First-principles data

## BaPdH3 [Pm-3m]
BEEF-vdW results
theoretical VBM–CBM gap: 0.0 eV

## La3MgO [Pm-3m]
r²SCAN results
theoretical VBM–CBM gap: 0.0 eV

## tetragonal Tl3In5Se8 [P422, no. 89]
HSE06 results
theoretical VBM–CBM gap: 0.8 eV

## orthorhombic Li2TiO3 [Imm2, no. 44]
HSE06 results
theoretical VBM–CBM gap: 4.2 eV

## orthorhombic NaCdSb [Pnma, no. 62]
HSE06+D3 results
theoretical VBM–CBM gap: 0.5 eV

## hexagonal CeSi2 [P6/mmm, no. 191]
r²SCAN results
theoretical VBM–CBM gap: 0.0 eV
experimental value: CeSi2 (ThSi2 type, I41/amd): band gap = 0 eV (a metal, no gap)

## tetragonal Be2GeO4 [I-42d, no. 122]
HSE06 results
theoretical VBM–CBM gap: 6.0 eV

## trigonal Li2HF [P-3m1, no. 164]
r²SCAN results
theoretical VBM–CBM gap: 4.8 eV

## trigonal Zr6CO2 [P-31m, no. 162]
r²SCAN results
theoretical VBM–CBM gap: 0.0 eV

## o'-P2O5 [Pnma]
r²SCAN results
theoretical VBM–CBM gap: 6.2 eV
experimental value: P2O5 (amorphous): optical gap = 8.6 eV (UV absorption edge)

## orthorhombic perovskite BaZrS3
G0W0 with spin-orbit coupling results
theoretical VBM–CBM gap: 2.1 eV
experimental value: band gap = 1.92 eV (single crystal, 295 K, band-to-band photoluminescence)

## rhombohedral Pb2HoBiO6 [R3, no. 146]
HSE06 results
remark: 4f levels left out
theoretical VBM–CBM gap: 3.1 eV

## rhombohedral Na4BaAs2 [R-3m, no. 166]
r²SCAN+rVV10 results
theoretical VBM–CBM gap: 1.1 eV

## tetragonal Sr2GaNbO6 [I4/m, no. 87]
r²SCAN+rVV10 results
theoretical VBM–CBM gap: 3.9 eV
experimental value: band gap = 3.8 eV (powder, diffuse reflectance)

## orthorhombic Be2AlAsSe2 [Pmn21, no. 31], start: r²SCAN
GW (G0W0@r²SCAN) results
theoretical VBM–CBM gap: 2.5 eV

## cubic SrAcTl2 [Fm-3m, no. 225]
GGA-PBE results
theoretical VBM–CBM gap: 0.0 eV